Compound; Symmetry; Case; Method; Volume per atom [Å³/atom]; lab value
Mg3NbIr4; Cmmm; -; PET-OMat-S (machine-learned potential); 15.5; -
VPd3; Pm-3m; +4.5% uniaxial strain along [001]; TPSS; 14.7; unstrained VPd3 (I4/mmm): volume 14.34 Å³/atom (diffraction)
orthorhombic BaFe2Ga5; Immm, orthorhombic; -; PBEsol; 18.2; -
orthorhombic SSc4W3; Cmmm, orthorhombic; -; r²SCAN+D3(BJ); 18.8; -
tetragonal Fe6Ge3SiW2; I4mm, tetragonal; (001) biaxial strain, ε = -2.4%; PET-OMAD-S (machine-learned potential); 11.4; -
monoclinic In2Se5; Cc, monoclinic; -; MACE-MPA-0+D3(BJ) (machine-learned potential); 27.9; -
tetragonal Ag2Co4MoTi; P-4m2, tetragonal; -; LDA; 12.4; -
Li2BaSiO4; I-42m; -; PBEsol+D3(BJ); 11.9; Li2BaSiO4 (P63cm): volume 12.55 Å³/atom (298 K, diffraction)
monoclinic barium dititanate (BaTi2O5); C2/m, monoclinic; under an applied pressure of 12 GPa; PBEsol; 11.6; BaTi2O5 (C2/m) at ambient pressure: volume 12.68 Å³/atom (diffraction)
trigonal Ti2W7; P-3m1, trigonal; -; PBEsol; 15.5; -
tetragonal NbRh2Zn; I4/mmm, tetragonal; -; r²SCAN-L; 14.8; -
monoclinic C30H18; C2/c, monoclinic; under an applied pressure of 2 GPa; rVV10; 9.1; C30H18 (C2/c) at ambient pressure: volume 10.65 Å³/atom (296 K, diffraction)